formula & space group & system & functional & result & lab value \\
\hline
Bi2Ba3TeO9 & P-3c1, #165 & - & r2SCAN meta-GGA & E_form -2.10 eV per atom & - \\
YNi2B2C & I4/mmm & - & RPBE & net magnetization 0.00 μB per atom & - \\
Ge & - & - & SCAN & a-axis length 5.669 Å & a = 5.65 Å (diamond, 290 K) \\
B2 CsI & - & - & DFT (PBE) & ε_s 9.2 & static permittivity = 6.32 (4.2 K) \\
rhombohedral CsGeCl3 & R3m & on the r2SCAN+rVV10 structure & HSE06 hybrid DFT & calculated bandgap energy 2.43 eV & - \\
rock-salt CaTe & - & - & rev-vdW-DF2 & a-axis length 6.339 Å & a = 6.34 Å (rock-salt, 298 K) \\
TaNi3 & P21/m & - & r2SCAN+rVV10 & net magnetization 0.00 μB per atom & - \\
Ir3Ge7-type Mo3Sb7 & - & - & vdW-DF3-opt2 & local spin moment on Mo 0.00 μB & - \\
cubic BN & - & - & B3LYP & optical permittivity ε_opt 4.34 & electronic permittivity = 4.5 (cubic, 300 K) \\
Mn2BaAs2 & I4/mmm, #139 & - & B3LYP & local spin moment on Mn 4.17 μB & ordered moment = 3.9 μB (ThCr2Si2 type, for Mn) \\
Heusler Mn2VAl & Fm-3m & - & OFR2 & a-axis length 5.788 Å & a = 5.897 Å (L2_1) \\
ZnB12O24H10 & P21/c, #14 & geometry: r2SCAN-rVV10 & HSE06 hybrid DFT & calculated minimum direct band gap 7.94 eV & - \\